First-principles data

crystal, space group, case, theory, remark, result, experiment
In3AlO6, Cm, -, PBEsol, -, d_avg (In site to first-shell neighbours) 2.125 Å, -
33R-SiC, R3m, under uniaxial strain of -3% in the [11-20] direction, PBEsol, -, cell volume per atom 10.1 Å^3/atom, unstrained SiC (P3m1): volume 10.34 Å³/atom (diffraction)
Zn2PCl, P-6m2, -, SevenNet-l3i5 (machine-learned potential), -, elastic constant C44 22.56 GPa; Poisson's ratio (Hill) 0.384; longitudinal sound velocity vl (polycrystalline) 4.289 km s⁻¹; vt (polycrystal) 1.859 km s⁻¹; Debye temperature ΘD from the average sound velocity 225.3 K, -
GeS, -, "ultrathin sheet, in-plane strain: -0.5%, biaxial", CHGNet 0.3.0 (machine-learned potential), -, "energy relative to the unstrained structure 0.135 meV per atom; average in-plane stress σ2D (+ tensile, − compressive) -0.088 N/m", -
AlPdZn2, F-43m, -, PBEsol, -, "electronic density of states near the Fermi level (within about 0.2 eV) 0.199 states/eV per atom; average band velocity magnitude at EF 12.87 10⁵ m/s; direction-averaged Drude plasma frequency 7.787 eV; product of resistivity and electron mean free path, averaged over directions 10.22 10⁻¹⁶ Ω m²", -
TiHfC2, P4/mmm, -, r2SCAN+rVV10, -, electronic density of states near the Fermi level (within about 0.2 eV) 0.125 states/eV per atom, -
GeSiO4, P21, -, PBEsol, -, cell length a 4.999 Å; lattice parameter b 5.038 Å; unit-cell parameter c 7.037 Å; mass density 3.087 g cm⁻³; β (conventional cell) 90.21 degrees; min. Si–1NN distance 1.619 Å, -
Ta2NiO6, P-1, "biaxial ε∥ = +1%, (001) plane", PBEsol, doubtful, directional harmonic mean hole mass ⟨1/mh*⟩⁻¹ 4.183 m₀, -
CsSr2AsI2, P-6m2, -, PET-MAD-S 1.6 (machine-learned potential), -, E_f -1.70 eV per atom, -
Hf2Si3C3Sn2, R3m, -, LDA, -, mass density 7.553 g cm⁻³; average nearest-neighbor distance 2.162 Å; cell length a 3.162 Å; unit-cell parameter c 54.45 Å; d_avg (Hf site to first-shell neighbours) 2.729 Å, -
InB3N4, C2/m, -, r2SCAN+D3(BJ), -, mass density 4.054 g cm⁻³; average nearest-neighbor distance 1.555 Å; cell length a 28.77 Å; lattice parameter b 2.625 Å; unit-cell parameter c 4.410 Å; β (conventional cell) 90.17 degrees, -
LaYAl2O6, P-3m1, -, PBE, -, E_f -3.12 eV per atom, -
Pb2MgTeO6, Fm-3m, "biaxial ε∥ = +0.75%, (001) plane", B3LYP, "doubtful: the step to a band edge, which was taken from another method's bands, may not hold here", "computed direct gap Eg,dir 4.571 eV", -
ZnSiO3, C2/m, -, MACE-MPA-0 (machine-learned potential), -, cell volume per atom 9.9 Å^3/atom, ZnSiO3 (C2/c): volume 11.05 Å³/atom (diffraction)
SnMgTiTe4, R3m, -, vdW-DF-C09, doubtful: it includes the strain energy of another functional's geometry, E_f -0.49 eV per atom, -
2H-ZnSe, -, -, Stillinger-Weber (force field), -, cell volume per atom 22.8 Å^3/atom, volume 22.39 Å³/atom (diffraction)
Sn7GeO8, Cm, -, rev-vdW-DF2, -, electron band mass 0.34 m₀, -
Ga2MoMn, P21/m, -, PBE, -, mean Ga-site bond distance (CN = 13) 2.829 Å, -
B2 ZnAu, -, pressure: 12 GPa, PBEsol, -, cell volume per atom 14.3 Å^3/atom, ZnAu (Pm-3m) at ambient pressure: volume 15.58 Å³/atom (diffraction)
Cd2Hg3Se3Te2, R3m, -, MACE-MPA-0 (machine-learned potential), -, modulus of rigidity (Hill average) 13.29 GPa; E_VRH 35.63 GPa; elastic constant C11 60.38 GPa; elastic constant C12 28.87 GPa; elastic constant C13 23.32 GPa; elastic constant C33 62.98 GPa, -
ZnHgS2, P63mc, -, r2SCAN, -, electron band mass 0.10 m₀, -
Pb2SbAuTe5, P3m1, -, SevenNet-l3i5 (machine-learned potential), -, cell volume per atom 31.9 Å^3/atom, -
SnZnO3, C2/m, -, MACE-MPA-0 (machine-learned potential), -, cell volume per atom 12.8 Å^3/atom, -
Al3ScO6, R3, -, PBEsol, without LO-TO splitting, highest Γ-point phonon frequency 708 cm⁻¹, -